Simulation summary

* B<sub>2</sub>PN in Amm2: GFN1-xTB (tight binding) average volume per atom 12 Å³/atom
* In<sub>2</sub>GaAlS<sub>4</sub> in I-4: TASK effective mass of electrons 0.49 m_0
* Mn4Fe2GeSi in P-4m2: PBEsol (remark: doubtful) ΔE<sub>f</sub> -0.3 eV/atom
* MgInAsSe in R3m: PBEsol (remark: without LO-TO splitting) maximum zone-center phonon frequency (no LO-TO splitting) 280 cm-1
* KSnAs in P6<sub>3</sub>mc: r2SCAN average volume per atom 32 Å³/atom; vs observed: volume 31.21 Å³/atom (diffraction)
* Sr<sub>2</sub>HfPtO<sub>6</sub> in Fm-3m, external pressure of 10 GPa: LAK (remark: doubtful) effective mass of electrons 0.44 m_0
* Ce2FeNiN in P4/mmm: PBEsol+SOC calculated band gap 0.0 eV
* HfTa in Pm-3m, -1.5% biaxial strain parallel to (001): PET-OMAD-S (machine-learned potential) average volume per atom 19 Å³/atom
* Sc<sub>3</sub>Sn<sub>2</sub>N<sub>4</sub> in R-3m: HSE06 ΔE<sub>f</sub> -0.8 eV/atom
* RbKMoCl<sub>4</sub>Br<sub>2</sub> in C2, uniaxial strain ∥ [001]: -2.4%: HISS calculated band gap 2.1 eV
* Nb<sub>4</sub>Ru<sub>3</sub>PtSi<sub>8</sub> in I-42m: PET-OMat-S (machine-learned potential) ΔE<sub>f</sub> -0.4 eV/atom
* MoAgCl<sub>6</sub> in R-3, uniaxial ε_[1-100] = +2%, ε<sub>⊥</sub> = 0: r2SCAN near-Fermi-level density of states (DOS, window half-width ≈ 0.2 eV) 0.453 states/eV per atom, degree of spin polarisation around E<sub>F</sub> 100 %, maximum local spin moment 0.862 μB, strain energy 0.414 meV per atom, axial stress under uniaxial loading (tensile positive) 0.478 GPa
* HfZrV<sub>2</sub>N<sub>4</sub> in R3m: r2SCAN average volume per atom 10 Å³/atom
* Ga4Al2PSb5 in P3m1, +2.25% uniaxial strain along [1-100]: HSEsol calculated direct band gap 0.210 eV
* S in P3<sub>1</sub>21: PBEsol (remark: doubtful) average volume per atom 25 Å³/atom; vs observed: S (Fddd): volume 25.32 Å³/atom (diffraction)
* C2H9N4Te4P in Cc: r2SCAN+D3(BJ) shortest P–X distance (X in the first shell) 1.415 Å, first-shell P bond distance (max.) 1.415 Å
* Ti<sub>4</sub>Ru<sub>3</sub> in R-3: PET-OMat-S (machine-learned potential) modulus of rigidity (Hill average) 81.70 GPa, modulus of elasticity (Hill average) 213.9 GPa, C11 291.1 GPa, C12 128.5 GPa, C13 141.0 GPa, C33 276.8 GPa
* MgIr2O6 in P-421m: MACE-MPA-0 (machine-learned potential) (remark: without LO-TO splitting) maximum zone-center phonon frequency (no LO-TO splitting) 730 cm-1
* VRh<sub>7</sub> in P-6m2, cell parameters taken from VCo<sub>7</sub>: SevenNet-l3i5 (machine-learned potential) bulk modulus 209 GPa
* SiSn in I-4, +1.6% biaxial strain in the (001) plane, other dimensions held: LDA reciprocal of the direction-averaged inverse hole effective mass 0.064 m_0
* tetragonal CaTiO<sub>3</sub>, -3% biaxial strain parallel to (001): rigid-ion Morse (force field) average volume per atom 11 Å³/atom; vs observed: unstrained CaTiO3 (I4/mcm): volume 11.76 Å³/atom (298 K, diffraction)
* CaPt<sub>2</sub>ZnGa in P4/nmm: PET-OMat-S (machine-learned potential) ΔE<sub>f</sub> -0.8 eV/atom
* GaAlPBi in Pmn2<sub>1</sub>: GAM near-Fermi-level density of states (DOS, window half-width ≈ 0.2 eV) 0.054 states/eV per atom
* WO<sub>3</sub> in Pm-3m, +4.5% [110]/[001] shear strain: r2SCAN0 calculated direct band gap 3.665 eV; vs observed: unstrained WO3 (P21/c): smallest direct gap 3.5 eV (direct optical gap, photoelectrochemical)
* LaIr<sub>2</sub>Sn<sub>2</sub> in I4/mmm: PBEsol bulk modulus 126 GPa
* CrTe<sub>2</sub>F in R-3m: HSE06 calculated band gap 0.0 eV
* Ti2Ta2Cr2C3 in C2/m: r2SCAN density 9.169 g/cc, mean nearest-neighbour distance 2.041 Å, lattice constant a 10.27 Å, b-axis lattice constant 3.024 Å, c-axis length 7.257 Å, lattice parameter β (conventional cell) 106.1 degrees
* YLuSi2O7 in C2: PBEsol calculated direct band gap 4.732 eV
* Fe2Sn in P-3m1: r2SCAN average volume per atom 15 Å³/atom; vs observed: Fe2Sn (P63/mmc): volume 13.45 Å³/atom (diffraction)
* Cr<sub>2</sub>MoSe<sub>4</sub>Te<sub>2</sub> in P3m1: PBEsol+DMFT (remark: not the ground state) calculated band gap 0.0 eV
* KSnTa2O6 in Fm-3m: MS2 near-Fermi-level density of states (DOS, window half-width ≈ 0.2 eV) 0.271 states/eV per atom
* KLuTe<sub>2</sub> in P6<sub>3</sub>/mmc: LDA calculated direct band gap 1.952 eV